cesium sodium indium chloride in Fm-3m was studied in vdW-DF2, where its G_VRH equals 12.48 GPa, its polycrystalline Young's modulus (Hill) equals 31.76 GPa, its C11 equals 43.85 GPa, its C12 equals 13.06 GPa and its C44 equals 10.84 GPa.
MnFeCo3Ni3 in P-4m2 was studied in SevenNet-l3i5 (machine-learned potential), where its G_VRH equals 87.00 GPa, its polycrystalline Young's modulus (Hill) equals 227.4 GPa, its C11 equals 259.4 GPa, its C12 equals 172.4 GPa, its C13 equals 164.1 GPa and its C33 equals 245.9 GPa.
Within MACE-MPA-0 (machine-learned potential), MoCoNiSi6 in I4mm is found to have a G_VRH of 60.52 GPa, a polycrystalline Young's modulus (Hill) of 161.4 GPa, a C11 of 189.5 GPa, a C12 of 128.3 GPa, a C13 of 152.2 GPa and a C33 of 243.9 GPa.
TaVC2 in P4/mmm was studied in PET-OMAD-S (machine-learned potential), where its G_VRH equals 168.1 GPa, its polycrystalline Young's modulus (Hill) equals 424.6 GPa, its C11 equals 522.2 GPa, its C12 equals 244.6 GPa, its C13 equals 128.9 GPa and its C33 equals 635.8 GPa.
Within SevenNet-l3i5 (machine-learned potential), RuCo7 in Amm2 is found to have a G_VRH of 73.60 GPa and a polycrystalline Young's modulus (Hill) of 187.2 GPa.
Within PET-OMAD-S+D3(BJ) (machine-learned potential), BaK2S2 in P-3m1 is found to have a G_VRH of 13.06 GPa, a polycrystalline Young's modulus (Hill) of 34.40 GPa, a C11 of 50.41 GPa, a C12 of 22.85 GPa, a C13 of 25.58 GPa and a C33 of 36.07 GPa.
ScAlO3 in R32 was studied in DFT-LDA, where its G_VRH equals 111.5 GPa, its polycrystalline Young's modulus (Hill) equals 287.2 GPa, its C11 equals 399.4 GPa, its C12 equals 174.0 GPa and its C13 equals 141.2 GPa. Experiment gives ScAlO3 (perovskite, Pnma) a shear modulus of 140 GPa (isotropic aggregate value).
Within PET-OMAD-S (machine-learned potential), La3Si2N3O4 in I-4m2 is found to have a G_VRH of 59.00 GPa, a polycrystalline Young's modulus (Hill) of 155.7 GPa, a C11 of 251.0 GPa, a C12 of 218.3 GPa, a C13 of 123.7 GPa and a C33 of 116.1 GPa.
Within SevenNet-0 (machine-learned potential), WZr3Si2Ge2 in Pm is found to have a G_VRH of 36.14 GPa, a polycrystalline Young's modulus (Hill) of 100.6 GPa, a Poisson's ratio (Hill) of 0.392, a longitudinal sound velocity vl (polycrystalline) of 5.095 km s⁻¹, a polycrystalline transverse sound velocity of 2.146 km s⁻¹ and a θD^el of 278.6 K.
YSc2N3 in P-3m1 was studied in GGA-PBEsol (remark: doubtful), where its G_VRH equals 145.4 GPa, its polycrystalline Young's modulus (Hill) equals 349.1 GPa, its C11 equals 385.6 GPa, its C12 equals 99.19 GPa, its C13 equals 95.52 GPa and its C33 equals 396.4 GPa.
Within PET-OMat-S (machine-learned potential), AuBe in R-3m is found to have a G_VRH of 12.72 GPa, a polycrystalline Young's modulus (Hill) of 36.97 GPa and a ΔE relative to P213 of 244.7 meV atom⁻¹.
ordered Cd0.25Mg0.25Hg0.5S0.25Te0.75 in Amm2 was studied in PET-OMat-S (machine-learned potential), where its G_VRH equals 13.49 GPa, its polycrystalline Young's modulus (Hill) equals 36.01 GPa, its max. Γ phonon freq. (computed cell) equals 320.4 1/cm, its energy relative to the Pm ordering equals -1.443 meV atom⁻¹, its Poisson's ratio (Hill) equals 0.335 and its longitudinal sound velocity vl (polycrystalline) equals 3.026 km s⁻¹.
GdCuGa2 in Cmmm was studied in PET-OMat-S (machine-learned potential), where its G_VRH equals 44.15 GPa and its polycrystalline Young's modulus (Hill) equals 111.3 GPa.
cubic PbTiO3 in Pm-3m was studied in r²SCAN, where its G_VRH equals 106.8 GPa, its polycrystalline Young's modulus (Hill) equals 271.5 GPa, its C11 equals 334.8 GPa, its C12 equals 128.7 GPa and its C44 equals 109.5 GPa. When PbTiO3 (Pm-3m) is measured, the C11 is 234 GPa (cubic paraelectric, 783 K) and the C44 is 62 GPa (cubic paraelectric, 783 K). When PbTiO3 (P4mm) is measured, the Young's modulus is 81 GPa (298 K).
Within DFT-LDA, CaMgAsCl in Pmm2 (remark: doubtful) is found to have a G_VRH of 29.17 GPa, a polycrystalline Young's modulus (Hill) of 72.29 GPa, a Poisson's ratio (Hill) of 0.239, a longitudinal sound velocity vl (polycrystalline) of 5.138 km s⁻¹, a polycrystalline transverse sound velocity of 3.009 km s⁻¹ and a θD^el of 351.7 K.
Within PET-OMAD-S (machine-learned potential), Pb2Cd2SnS5 in R3m is found to have a G_VRH of 25.44 GPa, a polycrystalline Young's modulus (Hill) of 67.20 GPa, a C11 of 90.65 GPa, a C12 of 43.14 GPa, a C13 of 51.20 GPa and a C33 of 90.35 GPa.
LaSc2RuO6 in R3 was studied in MACE-MPA-0+D3(BJ) (machine-learned potential), where its G_VRH equals 42.45 GPa, its polycrystalline Young's modulus (Hill) equals 115.0 GPa, its C11 equals 201.3 GPa, its C12 equals 119.6 GPa, its C13 equals 99.62 GPa and its C33 equals 158.4 GPa.
zinc indium selenide in Ama2 was studied in SevenNet-0+D3(BJ) (machine-learned potential), where its G_VRH equals 14.55 GPa, its polycrystalline Young's modulus (Hill) equals 38.40 GPa, its max. Γ phonon freq. (computed cell) equals 208.1 1/cm, its energy relative to the I-4 ordering equals 11.53 meV atom⁻¹, its Poisson's ratio (Hill) equals 0.320 and its longitudinal sound velocity vl (polycrystalline) equals 3.186 km s⁻¹.
Ba2SbTaO6 in Fm-3m was studied in MACE-MPA-0 (machine-learned potential), where its G_VRH equals 50.32 GPa, its polycrystalline Young's modulus (Hill) equals 134.0 GPa, its C11 equals 220.0 GPa, its C12 equals 89.41 GPa, its C44 equals 42.24 GPa and its Poisson's ratio (Hill) equals 0.332.
perovskite caesium calcium fluoride was studied in PBE+U, where its G_VRH equals 26.81 GPa, its polycrystalline Young's modulus (Hill) equals 67.66 GPa, its C11 equals 92.91 GPa, its C12 equals 24.57 GPa and its C44 equals 22.78 GPa. In the lab, it shows a shear modulus of 30.6 GPa (Voigt average of measured elastic constants), a C11 of 102 GPa, a C12 of 25.3 GPa and a C44 of 25.5 GPa.
Within MACE-MPA-0 (machine-learned potential), CdMg3O4 in P3m1 is found to have a G_VRH of 35.76 GPa, a polycrystalline Young's modulus (Hill) of 95.97 GPa, a C11 of 150.5 GPa, a C12 of 76.51 GPa, a C13 of 74.14 GPa and a C33 of 159.7 GPa.
Within PET-OMAD-S+D3(BJ) (machine-learned potential), ordered InSe0.25S0.75 in P1 is found to have a G_VRH of 21.58 GPa, a polycrystalline Young's modulus (Hill) of 56.88 GPa, a Poisson's ratio (Hill) of 0.318, a longitudinal sound velocity vl (polycrystalline) of 3.674 km s⁻¹, a polycrystalline transverse sound velocity of 1.899 km s⁻¹ and a θD^el of 225.9 K.
Within SevenNet-0 (machine-learned potential), Ge7C in P3m1 (remark: doubtful: it relaxed to a cell whose proportions differ from the given one's by over 8%) is found to have a G_VRH of 19.13 GPa, a polycrystalline Young's modulus (Hill) of 52.01 GPa, a C11 of 75.97 GPa, a C12 of 50.21 GPa, a C13 of 46.54 GPa and a C33 of 128.9 GPa.
hafnium monosulfide in P63mc was studied in GGA-PBE, where its G_VRH equals 21.50 GPa, its polycrystalline Young's modulus (Hill) equals 60.27 GPa, its ΔE relative to P-6m2 equals 501.7 meV atom⁻¹ and its Poisson's ratio (Hill) equals 0.402.
Ge5C3 in Pmm2 was studied in PET-MAD-S 1.6 (machine-learned potential), where its G_VRH equals 94.97 GPa and its polycrystalline Young's modulus (Hill) equals 230.2 GPa.
Within r²SCAN, cinnabar-type cadmium(II) telluride is found to have a G_VRH of 18.23 GPa, a polycrystalline Young's modulus (Hill) of 48.22 GPa, a C11 of 65.47 GPa, a C12 of 29.29 GPa, a C13 of 36.35 GPa and a C33 of 74.87 GPa. In the lab, CdTe (F-43m) shows a shear modulus of 14.2 GPa and a Young's modulus of 38.4 GPa.
Within r²SCAN, SrPbSn2O6 in P4/mmm is found to have a G_VRH of 97.18 GPa, a polycrystalline Young's modulus (Hill) of 244.6 GPa, a C11 of 313.3 GPa, a C12 of 96.56 GPa and a C13 of 96.50 GPa.
Within MACE-MPA-0 (machine-learned potential), Fe6CoPt5 in P4/mmm is found to have a G_VRH of 90.34 GPa, a polycrystalline Young's modulus (Hill) of 238.0 GPa, a C11 of 296.6 GPa, a C12 of 166.9 GPa, a C13 of 181.0 GPa and a C33 of 300.7 GPa.
TaCu5 in P6322 was studied in PET-MAD-S 1.6 (machine-learned potential), where its G_VRH equals 59.22 GPa, its polycrystalline Young's modulus (Hill) equals 158.3 GPa, its C11 equals 269.3 GPa, its C12 equals 140.9 GPa, its C13 equals 88.52 GPa and its C33 equals 284.1 GPa.
Within SevenNet-0 (machine-learned potential), ordered InP0.25As0.25Sb0.5 in R3m is found to have a G_VRH of 12.38 GPa, a polycrystalline Young's modulus (Hill) of 33.59 GPa, a C11 of 54.64 GPa, a C12 of 29.63 GPa, a C13 of 29.88 GPa and a C33 of 62.85 GPa.
CoAlNi2 in R3m was studied in EAM (force field) (remark: doubtful: it relaxed to a cell whose proportions differ from the given one's by over 8%), where its G_VRH equals 45.41 GPa, its polycrystalline Young's modulus (Hill) equals 120.7 GPa, its C11 equals 198.2 GPa, its C12 equals 88.52 GPa, its C13 equals 68.99 GPa and its C33 equals 205.9 GPa.
PtCo2Si6 in Immm was studied in PET-OMat-S (machine-learned potential), where its G_VRH equals 46.90 GPa, its polycrystalline Young's modulus (Hill) equals 128.6 GPa, its Poisson's ratio (Hill) equals 0.371, its longitudinal sound velocity vl (polycrystalline) equals 5.985 km s⁻¹, its polycrystalline transverse sound velocity equals 2.708 km s⁻¹ and its θD^el equals 378.2 K.